DFT-PBEsol gives NdB3O6 (C2/c) a magnetic moment per atom of 0.3 Bohr magnetons per atom.
DFT-PBEsol gives orthorhombic CoNiRu2Cu3 (Imm2, orthorhombic) a magnetic moment per atom of 0.1 Bohr magnetons per atom.
DFT (LDA) gives tetragonal ZrMnGe (I4/mmm, tetragonal) a magnetic moment per atom of 0.9 Bohr magnetons per atom.
DFT-HSE06 predicts that the (100) surface of FrK2CrO4 (I-42m) (6.4 Å film) has a magnetic moment per atom of 0.1 Bohr magnetons per atom.
DFT (LDA) gives a (111) surface slab of Cs2MnBr6 (about 12 Å thick (on the ordered crystal's own axes), with K for the outermost Cs) a magnetic moment per atom of 0.3 Bohr magnetons per atom.
DFT-HSE06 predicts that the (100) face of orthorhombic SrFe2NAs (Cmcm, orthorhombic) (7.7 Å film) has a magnetic moment per atom of 1.2 Bohr magnetons per atom.
DFT-r2SCAN gives orthorhombic Co4Ru2NiPdCu6 (Amm2, orthorhombic) a magnetic moment per atom of 0.6 Bohr magnetons per atom.
MS0 gives orthorhombic SrCrMn2F8 (Cmmm, orthorhombic) (remark: not the ground state) a magnetic moment per atom of 1.0 Bohr magnetons per atom.
DFT-r2SCAN predicts that the (110) face of brannerite (UTi2O6) (10.3 Å film) has a magnetic moment per atom of 0.2 Bohr magnetons per atom.
PBEsol+SOC gives tetragonal UAsS (P4/nmm, tetragonal) (remark: doubtful) a magnetic moment per atom of 0.5 Bohr magnetons per atom. In the lab, it shows a saturation moment per atom of 0.39 μB (4.2 K, spontaneous moment from easy-axis magnetisation).
vdW-DF predicts that the (110) face of cubic ScHfCuGa (F-43m, cubic) (6.9 Å film) has a magnetic moment per atom of 0.0 Bohr magnetons per atom.
DFT-PBEsol gives the (001) face of orthorhombic MnAu2Sn6 (Immm, orthorhombic) (7.1 Å film) a magnetic moment per atom of 0.3 Bohr magnetons per atom.